Computed values

Calculations on half-Heusler NbCoSb (+1.6% biaxial strain in the (001) plane) with DFT (PBEsol) (remark: doubtful: the average over energy may be far from the value at the Fermi level itself, and can even change the other way) yield a DOS near EF (about ±0.2 eV) of 1.569 states/eV per atom.
With PET-MAD-S 1.6 (machine-learned potential), we obtain for InF₃ [R3̄c, no. 167] (at 5 GPa) a volume per atom of 12.9 Å³ per atom. Experimentally, InF3 (R-3c) at ambient pressure has a volume of 15.19 Å³/atom (diffraction).
With DFT (PBE), we obtain for SnGe₇Si₂ [R3m, no. 160] a volume per atom of 24.3 Å³ per atom.
Calculations on SnZnO2 [P4mm] with DFT (PBEsol) (remark: doubtful) yield a direction-averaged hole mass mh (harmonic mean) of 1.065 m₀.
Calculations on SnSiO₄ [Cmmm, no. 65] (Pm order with 67% unlike pairs) with hybrid DFT (HSE06) (remark: doubtful: it includes the strain energy of another functional's geometry) yield an energy relative to the Pmn21 ordering of -10.57 meV/atom.
With DFT (PBE), we obtain for a 2D sheet of AuHO₂ (+1.5% uniaxial strain along a shortest lattice vector) an E_strained − E_unstrained of 2.039 meV/atom and a 2D uniaxial stress σ (positive in tension) of 1.256 N/m.
Calculations on Nb₃W₄ [Cm, no. 8] with DFT (PBE) yield an a of 18.56 angstrom, a b of 4.567 angstrom, a c lattice constant of 2.793 angstrom, a density of 14.30 g/cm3, a mean nearest-neighbor separation of 2.759 angstrom and a ∠(a, c) of the conventional cell of 95.76 °.
Calculations on cubic perovskite CsPbF₃ (+1.5% biaxial strain in the (001) plane) with DFT (PBEsol) yield an E_strained − E_unstrained of 1.732 meV/atom and a mean biaxial stress (tension positive) of 1.463 GPa.
With DFT (PBE), we obtain for MnSn₃Te₄ [Pm3̄m, no. 221] (remark: not the ground state) a Voigt–Reuss–Hill shear modulus of 26.29 GPa, a polycrystalline Young's modulus (Hill) of 65.55 GPa, a C11 of 114.1 GPa, a C12 of 7.68 GPa, a C44 of 15.70 GPa and a highest spin moment of any atom of 4.581 μB.
Calculations on MnPtSe₂ [P3̄m1, no. 164] with SevenNet-0 (machine-learned potential) yield a heat of formation of -0.25 eV atom⁻¹.
Calculations on SrAu₅ [P6/mmm, no. 191] (+1.5% uniaxial strain along [0001]) with DFT (PBE) yield a DOS near EF (about ±0.2 eV) of 0.320 states/eV per atom, an E_strained − E_unstrained of 1.643 meV/atom and a σ (uniaxial, tension positive) of 1.708 GPa.
With MACE-MPA-0 (machine-learned potential), we obtain for HfZrO4 [Cmmm] a volume per atom of 13.0 Å³ per atom.
With vdW-DF-cx, we obtain for Te [Pmma, no. 51] (remark: doubtful) a DOS near EF (about ±0.2 eV) of 0.555 states/eV per atom and an average band velocity magnitude at EF of 11.81 10⁵ m/s.
With DFT (LDA), we obtain for Ni₂PdIn₃ [Cmmm, no. 65] a DOS near EF (about ±0.2 eV) of 0.470 states/eV per atom.
Calculations on Mg₂ZnO₃ [P3̄m1, no. 164] (+2% uniaxial strain along [0001]) with PET-OMAD-S (machine-learned potential) yield a volume per atom of 9.6 Å³ per atom.
With WC, we obtain for cubic CaZrO₃ [Pm3̄m, no. 221] a lowest q = 0 optical phonon frequency ν_opt (minus sign if imaginary) of -173.6 cm^-1.